Calculated properties

Within PET-MAD-S 1.6 (machine-learned potential), Cd5Hg3S5Se3 [P3m1] (using the Hg3Zn5S5Se3 cell parameters) is found to have a lowest optical phonon at the zone centre (negative if imaginary) of -28.17 cm⁻¹. Pb4SSe2Te [P2/m] was studied in hybrid DFT (HSE06), where its calculated smallest direct gap equals 0.606 eV. SnHgLi2SeTe3 [Cm] (+1.6% axial strain in the [010] direction) was studied in hybrid DFT (HSE06) (remark: without LO-TO splitting), where its highest zone-center phonon frequency equals 342 cm-1. MnPd2In [Fm-3m] was studied in hybrid DFT (HSE06), where its volume equals 16.5 Å³/atom. Within PET-OMAD-S (machine-learned potential), Pd2MgSb [Fm-3m] is found to have a volume of 16.8 Å³/atom. Within DFT (r2SCAN), ordered Ga0.4Al0.6As [Cm] (-1.6% axial strain in the [100] direction) is found to have an energy relative to the unstrained cell of 2.501 meV/atom and a uniaxial stress, positive in tension of -2.195 GPa. Nb2Ni [I4/mcm] (+2.4% biaxial strain in the (100) plane, other dimensions held) was studied in MACE-MPA-0 (machine-learned potential), where its energy relative to the unstrained cell equals 22.73 meV/atom and its mean in-plane stress, positive in tension equals 9.055 GPa. Within PET-OMat-S (machine-learned potential), CrB-type YGe (-2.4% axial strain in the [100] direction) is found to have a lowest optical phonon at the zone centre (negative if imaginary) of 100.2 cm⁻¹. Co2WTa3 [Fmm2] (biaxial ε∥ = +1.5%, (001) plane) was studied in MACE-MPA-0 (machine-learned potential), where its energy relative to the unstrained cell equals 6.508 meV/atom and its mean in-plane stress, positive in tension equals 4.612 GPa. BaHSI [P63mc] was studied in hybrid DFT (HSE06), where its formation energy equals -1.47 eV/atom. Within QSGW, cubic BN is found to have a calculated smallest direct gap of 11.97 eV. In the lab, BN (hexagonal (layered), P63/mmc) shows a smallest direct gap of 6.42 eV (film, 300 K, photocurrent excitation spectroscopy). Within DFT-LDA, GaCsSbH [P3m1] is found to have a mean electron effective mass of 0.06 m_e. Within hybrid DFT (HSE06), CrGa2N3 [C2/m] is found to have a hole mass (harmonic mean over directions) of 0.630 m_e and a largest spin moment on one atom of 2.667 μB. PtCaP [P-6m2] was studied in OFR2, where its volume equals 19.6 Å³/atom. trigonal BaSi2 [P-3m1] (+5.4% shear strain between [0001] and [1-100]) was studied in DFT (PBEsol), where its calculated band gap equals 0.00 eV. When unstrained BaSi2 (Pnma) is measured, the band gap is 1.3 eV. GaAlBN3 [Imm2] was studied in PET-MAD-S 1.6 (machine-learned potential), where its shear modulus (Hill average) equals 156.9 GPa, its Young's modulus (Hill average) equals 386.5 GPa, its Poisson's ratio (Hill average) equals 0.232, its Vickers hardness (empirical estimate) equals 23.69 GPa, its longitudinal speed of sound in a polycrystal equals 9.920 km/s and its transverse speed of sound in a polycrystal equals 5.862 km/s. Lu3InS [Pm-3m] was studied in DFT (r2SCAN), where its density equals 8.994 g/cm³, its mean distance to the nearest neighbour equals 2.700 Å, its lattice constant a equals 4.987 Å and its mean distance from the Lu site to its 2 nearest neighbours equals 2.493 Å. Within PET-OMat-S (machine-learned potential), B20 CoSi [P213] (+1.2% axial strain in the [110] direction) is found to have a lowest optical phonon at the zone centre (negative if imaginary) of 176.6 cm⁻¹. Within WC, MoTlLiF6 [P312] is found to have a calculated band gap of 0.00 eV. Zn2Si2P3As [C2] was studied in DFT (r2SCAN), where its mean electronic relative permittivity equals 9.842 and its long-wavelength refractive index (mean over directions) equals 3.137. Within hybrid DFT (HSE06), ZnCaBaTe3 [Cmcm] (sheared by +4.5% between the [001] and [100] axes) is found to have a calculated band gap of 2.04 eV. KAuO2 [C2/m] was studied in r2SCAN+rVV10, where its volume equals 16.2 Å³/atom. In experiments on KAuO2 (Pmmm), the volume is 15.75 Å³/atom (diffraction). Within PET-OMAD-S (machine-learned potential), Pt6MoMg [P4/mmm] is found to have a formation energy of -0.45 eV/atom. Within PET-OMat-S (machine-learned potential), Zn2Ni2NbTi [P-3m1] is found to have a formation energy of -0.27 eV/atom.